Computed values

Task: estimate the SCAN result for NiAs-type AlAs (+1% [0001] uniaxial strain).
Answer: volume per atom 18 Å^3/atom
In the lab, unstrained AlAs (F-43m) shows a volume of 22.67 Å³/atom (diffraction).

Task: estimate the PBEsol result for MgV<sub>2</sub>S<sub>6</sub> in C2/m, No. 12 (+3% (001) biaxial strain, out-of-plane dimension fixed).
Answer: lowest optical phonon frequency at Γ (imaginary shown as negative) 66.00 cm⁻¹

Task: estimate the r2SCAN result for In<sub>2</sub>BSb<sub>3</sub> in P3m1, No. 156.
Answer: density 5.693 g/cm³, ⟨d<sub>NN</sub>⟩ 2.568 angstrom, a 4.339 angstrom, c-axis length 21.67 angstrom and mean bond length between the B site and its 4 nearest neighbours 2.512 angstrom

Task: estimate the HSE12 result for L10 MnRh in P4/mmm.
Answer: volume per atom 15 Å^3/atom
As measured, it has a volume of 13.75 Å³/atom (diffraction).

Q: What does r2SCAN give for EuNi<sub>2</sub>Si<sub>2</sub> in I4/mmm, No. 139?
A: The net spin moment is 0.0 μB/atom.

Q: What does PET-MAD-S 1.6 (machine-learned potential) give for La<sub>2</sub>PtAu in R3m, No. 160?
A: The second-order elastic constant C<sub>44</sub> is 21.62 GPa, the ν<sub>VRH</sub> is 0.381, the longitudinal sound velocity v<sub>l</sub> (polycrystalline) is 2.865 km s⁻¹, the polycrystalline shear wave velocity is 1.256 km s⁻¹ and the θ<sub>D</sub>^el is 137.9 K.

Q: What does WC give for Y<sub>2</sub>CuAgSn in Amm2, No. 38?
A: The electronic density of states near the Fermi level (within about 0.2 eV) is 0.726 states/eV per atom.

Q: What does PET-MAD-S 1.6 (machine-learned potential) give for W<sub>8</sub>Pd in I4/mmm, No. 139 (remark: without LO-TO splitting)?
A: The highest phonon wavenumber at q = 0 (without LO–TO splitting) is 210 cm⁻¹.

Task: estimate the PBEsol result for In<sub>3</sub>Ga<sub>2</sub>Al<sub>2</sub>P<sub>7</sub> in R3m, No. 160.
Answer: polycrystalline shear wave velocity 3.167 km s⁻¹ and θ<sub>D</sub>^el 372.5 K

Task: estimate the optB88-vdW result for SnAgIn in P4/nmm, No. 129.
Answer: electronic density of states near the Fermi level (within about 0.2 eV) 0.348 states/eV per atom

Q: What does DSH give for AuS<sub>2</sub>Cl in C222<sub>1</sub>, No. 20?
A: The calculated direct gap E<sub>g</sub>,dir is 2.154 eV.

Task: estimate the evGW@r2SCAN result for ordered Ba<sub>0.25</sub>Sr<sub>0.75</sub>LiSb in C2/m, No. 12.
Answer: calculated bandgap 1.6 eV

Q: What does PBEsol give for Na<sub>3</sub>Cu<sub>2</sub>AuC<sub>6</sub> in C2/m, No. 12 (remark: doubtful)?
A: The ε(0) is 7.

Task: estimate the SG4 result for AlB3N4 in P-4m2 (+3.6% biaxial strain in the (001) plane, other dimensions held).
Answer: strain energy E<sub>s</sub> 39.59 meV atom⁻¹ and average of the two in-plane principal stresses (tension taken as positive) 24.31 GPa

Task: estimate the LAK result for rock-salt ScN in Fm-3m (+3% biaxial strain in the (110) plane, other dimensions held).
Answer: strain energy E<sub>s</sub> 32.15 meV atom⁻¹ and average of the two in-plane principal stresses (tension taken as positive) 13.91 GPa

Q: What does LDA give for BaCu<sub>2</sub>In in R-3m, No. 166?
A: The volume per atom is 23 Å^3/atom.